{"compound": "ScBO3", "space_group": "R-3c", "system": "cell parameters taken from LuBO3", "method": "GGA-PBEsol", "electron band mass [m₀]": 1.74}
{"compound": "TiSiC2", "space_group": "R3m", "method": "WC", "remark": "doubtful", "electron band mass [m₀]": 0.77}
{"compound": "AlTa", "space_group": "P-3m1", "method": "GGA-PBEsol", "density of states within about 0.2 eV of the Fermi energy [states/eV per atom]": 0.604, "⟨vF⟩ [10⁵ m/s]": 4.212}
{"compound": "CuAl", "space_group": "P63/mmc", "method": "PW91", "atomic volume [A^3/atom]": 16, "experiment": "CuAl (C2/m): volume 14.03 Å³/atom (diffraction)"}
{"compound": "anatase TiO2", "space_group": "I41/amd", "system": "at 7.5 GPa", "method": "GGA-PBEsol", "(V − V0)/V0 [%]": -3.937}
{"compound": "LiZnP", "space_group": "F-43m", "system": "at 12 GPa", "method": "GW (G₀W₀@PBE)", "calculated Eg (direct) [eV]": 3.227}
{"compound": "HfZrCN", "space_group": "P3m1", "method": "GGA-PBEsol", "lowest zone-center optical phonon frequency (negative if imaginary) [cm⁻¹]": 162.3, "phonon contribution to the basal-plane electrical resistivity at 300 K [micro-ohm cm]": 34.89, "phonon contribution to the c-axis resistivity at 300 K [micro-ohm cm]": 17.79, "EPC constant λ": 0.511, "conduction-electron mean free path at 300 K [nm]": 5.994}
{"compound": "CuAu-ordered AlGaN2", "space_group": "P-4m2", "system": "+2.4% equibiaxial strain in (001)", "method": "PBE+D3(BJ)", "remark": "doubtful", "reciprocal of the direction-averaged inverse hole effective mass [m₀]": 0.549}
{"compound": "ScInAlN3", "space_group": "P3m1", "method": "r2SCAN meta-GGA", "electron band mass [m₀]": 0.58}
{"compound": "cubic perovskite CdCsF3", "space_group": "Pm-3m", "system": "-1% equibiaxial strain in (001)", "method": "rSCAN", "electron band mass [m₀]": 0.42}
{"compound": "LaRbO2", "space_group": "R-3m", "method": "PET-OMAD-S (machine-learned potential)", "bulk modulus K [GPa]": 89}
{"compound": "ZnMgBeTe3", "space_group": "P3m1", "method": "GGA-PBE", "Debye temperature from elastic constants [K]": 226.3}